{"compound": "Y₂Mn₂Ga₂B", "space_group": "C2/m, monoclinic", "system": "under biaxial strain of -1% in the (100) plane", "method": "r2SCAN", "atomic volume [Å3/atom]": 16.4}
{"compound": "3R-WS2", "space_group": "R3m", "system": "+1.5% uniaxial strain along [1-100]", "method": "GFN1-xTB (tight binding)", "remark": "doubtful: it relaxed to a cell whose proportions differ from the given one's by over 8%", "atomic volume [Å3/atom]": 17.1, "lab value": "unstrained WS2 (R3m): volume = 17.74 Å³/atom (diffraction)"}
{"compound": "Cd₄ZnSe₃STe", "space_group": "C2, monoclinic", "system": "Imm2 atomic arrangement with 40% mixed pairs", "method": "Stillinger-Weber (force field)", "atomic volume [Å3/atom]": 27.1}
{"compound": "CrB-type NbB", "space_group": "Cmcm", "method": "PET-MAD-S 1.6 (machine-learned potential)", "atomic volume [Å3/atom]": 11.5, "lab value": "volume = 11.39 Å³/atom (diffraction)"}
{"compound": "Cu3CS4", "space_group": "I-42m", "system": "-1% uniaxial strain along [001]", "method": "r2SCAN", "atomic volume [Å3/atom]": 15.3}
{"compound": "CePtSi", "space_group": "P63/mmc", "method": "SCAN0", "atomic volume [Å3/atom]": 19.6}
{"compound": "TeO₂ (tellurium dioxide)", "space_group": "Ima2, orthorhombic", "method": "SG4", "atomic volume [Å3/atom]": 16.4, "lab value": "TeO2 (P41212): volume = 14.66 Å³/atom (diffraction)"}
{"compound": "Sb4TeSe3Cl4", "space_group": "P3m1", "system": "-1.6% biaxial strain in the (0001) plane", "method": "HSE06+D3", "atomic volume [Å3/atom]": 29.6}
{"compound": "Hf2Pt2S3Se5", "space_group": "P3m1", "system": "+2% uniaxial strain along [1-100]", "method": "rev-vdW-DF2", "atomic volume [Å3/atom]": 22.5}
{"compound": "Cs2GeClBr5", "space_group": "I4mm", "method": "PET-OMat-S (machine-learned potential)", "atomic volume [Å3/atom]": 37.3}
{"compound": "HfSn2SSe5", "space_group": "P3m1", "method": "r2SCAN+rVV10", "atomic volume [Å3/atom]": 25.6}
{"compound": "Ba₂MnGa₂O₆", "space_group": "R-3m, rhombohedral", "system": "under 5 GPa pressure", "method": "r2SCAN", "atomic volume [Å3/atom]": 14.0}